First-principles data

PBEsol gives Y₅ScRh₃Pd₃ in Imm2 a volume of 20 Å³/atom.
r²SCAN gives Hf₂Zr₇TiZn₁₀ in I4mm a volume of 18 Å³/atom.
PET-OMat-S (machine-learned potential) gives Pt₅GeP in P4/mmm a volume of 16 Å³/atom.
PBEsol gives Cr₃Fe₂Ir₄ in Immm (remark: not the ground state; doubtful: two programs disagree under PBEsol) a volume of 13 Å³/atom.
PBEsol predicts that Cu₄Zn₂AlGa₃ in Pmm2 has a volume of 14 Å³/atom.
PBEsol predicts that Pd₃Se₄ in C2/m has a volume of 19 Å³/atom.
PET-OMAD-S (machine-learned potential) gives YHfCu₄ in P4/mmm a volume of 16 Å³/atom.
MACE-MPA-0 (machine-learned potential) predicts that FeIrMnGa in F-43m has a volume of 14 Å³/atom.
PET-OMAD-S (machine-learned potential) gives Cu2In2SiGeSe8 in C2 a volume of 25 Å³/atom.
PBEsol predicts that ScInCrO6 in Fmm2 has a volume of 12 Å³/atom.
r²SCAN+D3(BJ) gives InS in P1̄ a volume of 24 Å³/atom. Measurements on InS (Pnnm) find a volume of 23.29 Å³/atom (diffraction).
PET-OMat-S (machine-learned potential) predicts that MoPtNi2 in I4/mmm has a volume of 13 Å³/atom.
r²SCAN predicts that ScTiNi₂ in P4/mmm has a volume of 15 Å³/atom.
PBEsol predicts that Ti₂Nb₃N₅ in C2/m has a volume of 10 Å³/atom.
PET-MAD-S 1.6+D3(BJ) (machine-learned potential) predicts that CsRbLiSb in P2₁/m has a volume of 40 Å³/atom.
r²SCAN predicts that TaPt in Cmcm has a volume of 17 Å³/atom.
PET-MAD-S 1.6 (machine-learned potential) predicts that Y₃Cu₂Pd₂Ga₄ in Cm has a volume of 18 Å³/atom.
MACE-MPA-0 (machine-learned potential) predicts that CaMg2AsP in Cmmm has a volume of 23 Å³/atom.
PBEsol predicts that CuPtSb in F-43m has a volume of 19 Å³/atom.
PBEsol predicts that Ir6Zn3AlGa2 in Cmmm has a volume of 13 Å³/atom.
HSE06 predicts that MgSO₄ in I4₁/amd has a volume of 10 Å³/atom. In the lab, MgSO4 (Pnma) shows a volume of 11.39 Å³/atom (300 K, diffraction).
r²SCAN predicts that Ta₉V₃Nb₂ in P1 has a volume of 17 Å³/atom.
LDA gives C40 TiSi₂ a volume of 14 Å³/atom. In experiments on TiSi2 (Fddd), the volume is 14.14 Å³/atom (diffraction).
SevenNet-0+D3(BJ) (machine-learned potential) predicts that Hf₂SnSSe₅ in Cm has a volume of 24 Å³/atom.
PET-MAD-S 1.6 (machine-learned potential) predicts that Hf₂Ti₂P₅ in C2/m has a volume of 18 Å³/atom.
MACE-MPA-0 (machine-learned potential) gives LaYCu₄Si₄ in Cmmm a volume of 17 Å³/atom.
r²SCAN+rVV10 predicts that Ta2RuCoSi2 in R-3m has a volume of 16 Å³/atom.
r²SCAN predicts that Mg₂Ge₂SeS₂Te₃ in Cm has a volume of 27 Å³/atom.
PET-MAD-S 1.6+D3(BJ) (machine-learned potential) predicts that LuSc₃C₂F₄ in Cm (remark: doubtful: it relaxed to a cell whose proportions differ from the given one's by over 8%) has a volume of 12 Å³/atom.
PET-MAD-S 1.6+D3(BJ) (machine-learned potential) gives HfSe2 in R-3m a volume of 25 Å³/atom.
SevenNet-l3i5+D3(BJ) (machine-learned potential) gives BeHg₅Te₆ in Cm a volume of 33 Å³/atom.
HSE12 predicts that FeSeO₄ in Pmn2₁ (remark: not the ground state) has a volume of 12 Å³/atom.